Simulation summary

## In4AlP3Sb2 [Cm], (010) surface, 8.5 Å film
DFT-HSE06 results
calculated direct gap Eg,dir: 1.682 eV

## SnSiGe2 [R3m], (11-20) surface, 4.1 Å film, hydrogen-capped
DFT-PBEsol results
calculated direct gap Eg,dir: 1.949 eV

## InAs, (110) film, about 9 Å thick
PBE0@PBE results
calculated direct gap Eg,dir: 2.068 eV

## WMoS3Se [Cm]
DFT (LDA) results
calculated direct gap Eg,dir: 1.568 eV

## Sn2GeSeTe2 [P3m1, No. 156]
GLLB-SC results
calculated direct gap Eg,dir: 0.704 eV

## As2Se3 (arsenic selenide) [C2/m, No. 12]
DFT-HSE06 results
calculated direct gap Eg,dir: 1.106 eV
experiment: As2Se3 (phase not stated): smallest direct gap 2.2 eV (single crystal, optical absorption and photoconduction)

## ordered Sn0.5Si0.5O2 (010) surface [Cmmm, No. 65], 6.4 Å thin film
HSE06@PBE results
calculated direct gap Eg,dir: 3.541 eV

## beta-Si3N4 [P63/m]
HSE06@PBE results
calculated direct gap Eg,dir: 5.917 eV
experiment: Si3N4 (γ, spinel, Fd-3m): band gap 5.05 eV (direct)

## ordered Cd0.75Zn0.25Se (11-20) surface [P3m1, No. 156], 8.4 Å thin film
HSE06@PBE results
calculated direct gap Eg,dir: 2.504 eV

## In6Se5S [Cm], sheet, 2 layers
PBE0@PBE results
calculated direct gap Eg,dir: 2.379 eV

## rock-salt aluminum nitride (110) surface, 5.7 Å thin film
PBE+D4 results
calculated direct gap Eg,dir: 0.803 eV
experiment: AlN (F-43m): smallest direct gap 5.93 eV (film, spectroscopic ellipsometry)

## K2MgCl4 [I4/mmm, No. 139]
DFT-PBEsol results
calculated direct gap Eg,dir: 5.110 eV

## Ta2Mo2O11 [R-3m]
DFT-PBE results
calculated direct gap Eg,dir: 2.566 eV

## PbSb2O6-type CaSb2O6 [P-31m], (11-20) surface, 5.3 Å film
DFT-PBE results
calculated direct gap Eg,dir: 1.821 eV

## ordered Hg0.5Zn0.5Te [R3m, No. 160]
DFT-PBEsol results
remark: doubtful: the gap is so narrow that the bands may be crossed or inverted
calculated direct gap Eg,dir: 0.043 eV

## Si (silicon) [C2/m, No. 12], (001) face, H-terminated 11.1 Å slab
DFT-HSE06 results
calculated direct gap Eg,dir: 2.074 eV
experiment: bulk Si (Fd-3m): smallest direct gap 3.5 eV (298 K, at zone centre)

## Mg2CdZnO4 [R3m], (11-20) surface, 7.8 Å film
DFT-HSE06 results
calculated direct gap Eg,dir: 2.649 eV

## TiRuTe (110) surface [F-43m, No. 216], 4.3 Å thin film
DFT-r2SCAN results
calculated direct gap Eg,dir: 0.449 eV

## zinc-blende GaAs [F-43m]
PBEsol+D3 results
calculated direct gap Eg,dir: 0.341 eV
experiment: band gap 1.35 eV (direct)

## HgGeSe2 (100) surface [Pmn21, No. 31], 9.8 Å thin film
LAK results
calculated direct gap Eg,dir: 0.771 eV

## half-Heusler YNiBi
PW91 results
calculated direct gap Eg,dir: 0.850 eV

## carobbiite (potassium fluoride)
PBE+D3(BJ) results
calculated direct gap Eg,dir: 5.967 eV
experiment: band gap 11.0 eV

## α-V2O5 [Pmmn], (010) surface, 5.8 Å film
DFT (LDA) results
calculated direct gap Eg,dir: 1.767 eV
experiment: bulk V2O5 (Pmmn): smallest direct gap 2.3 eV (powder, diffuse reflectance)

## NaInF4 [R-3m], (11-20) surface, 3.9 Å film
HSE06@PBE results
calculated direct gap Eg,dir: 7.116 eV